Calculated properties

BaPb3Al2Ta2O12 [I4mm]
functional: DFT (r2SCAN)
atomic volume: 12.4 Å³/atom

HfWN2 [Pmm2, orthorhombic]
functional: RPBE
remark: doubtful: it includes the strain energy of another functional's geometry
total energy minus that of the P-6m2 configuration in which 25% of pairs are unlike: -64.16 meV per atom

ZnSiN2 [P-6m2, hexagonal]
functional: PBE+D3(BJ)
lowest Γ-point phonon frequency excluding acoustic modes (imaginary reported as negative): -223.8 cm^-1

NbMo2 [I4/mmm, tetragonal]
functional: optB88-vdW
lowest Γ-point phonon frequency excluding acoustic modes (imaginary reported as negative): 183.4 cm^-1

Ba2AgSb [Fm-3m, cubic], +3% biaxial strain in the (001) plane
functional: optB88-vdW
strain energy E_s: 14.07 meV per atom
half-trace of the in-plane stress tensor (compression negative): 1.962 GPa

SnSSe, freestanding sheet
functional: DFT-PBEsol
nearest-neighbor distance averaged over all atoms: 2.623 Å
out-of-plane distance between the outermost atoms: 3.061 Å
a-axis lattice constant: 3.720 Å
mean distance between the tin site and the 6 closest atoms: 2.638 Å

V8CN [P4/mmm, tetragonal]
functional: MACE-MPA-0 (machine-learned potential)
remark: without LO-TO splitting
highest Γ-point phonon frequency: 647 cm^-1

ordered Zr0.5Ti0.5S2 [I-4m2, tetragonal]
functional: PET-OMat-S (machine-learned potential)
atomic volume: 22.6 Å³/atom

rhombohedral LaGaO3 [R-3c], started as R3c
functional: DFT-PBE
calculated direct band gap: 3.438 eV
measured: LaGaO3 (Pnma): band gap 4.4 eV

SnS2, sheet, +2% uniaxial strain along a shortest lattice vector
functional: DFT-PBE
strain energy E_s: 3.047 meV per atom
σ_2D (uniaxial, tensile positive): 1.199 N/m

beta-CuCl
functional: PBEsol+U
B_0: 54 GPa
measured: CuCl (sphalerite, F-43m): bulk modulus 39.3 GPa

zinc-blende InSb [F-43m, cubic]
functional: DFT-PBEsol
B_0: 44 GPa
measured: bulk modulus 46.6 GPa (300 K, from measured elastic constants)

Hf3NbO8 [P-4m2, tetragonal], at 6 GPa
functional: DFT-PBEsol
atomic volume: 10.4 Å³/atom

CdZn2O3 [Cm], +3.6% biaxial strain in the (001) plane, other dimensions held
functional: DFT-PBEsol
strain energy E_s: 26.30 meV per atom
half-trace of the in-plane stress tensor (compression negative): 8.498 GPa

In6GaAlN8 [P3m1, trigonal], +3% biaxial strain in the (0001) plane, other dimensions held
functional: DFT (LDA)
remark: doubtful: the gap is so narrow that the bands may be inverted
directionally averaged hole effective mass (harmonic mean): 1.100 m_0

NiMn [P4/mmm, tetragonal], +0.75% uniaxial strain along [001]
functional: DFT (r2SCAN)
remark: doubtful
mean density of states in a window of roughly ±0.4 eV centred on E_F: 0.673 states/eV per atom